Computed values

Experimentally, MgLiN (alloy, Fm-3m) has a band gap of 3.3 eV. Calculations on half-Heusler MgLiN with GGA-PBEsol yield a calculated band gap E_g of 2.37 eV.
Calculations on Cd₃MgB₈ in P6/mmm with GGA-PBEsol yield a calculated band gap E_g of 0.00 eV.
Calculations on the (11-20) surface of Ga4BP5 in R3m (7.4 Å film) with r²SCAN yield a calculated band gap E_g of 1.31 eV.
Experiment gives bulk CdSe (wurtzite, P63mc) a band gap of 1.73 eV. With r²SCAN, we obtain for the wurtzite CdSe (101̄0) surface (7.5 Å thick film) a calculated band gap E_g of 1.73 eV.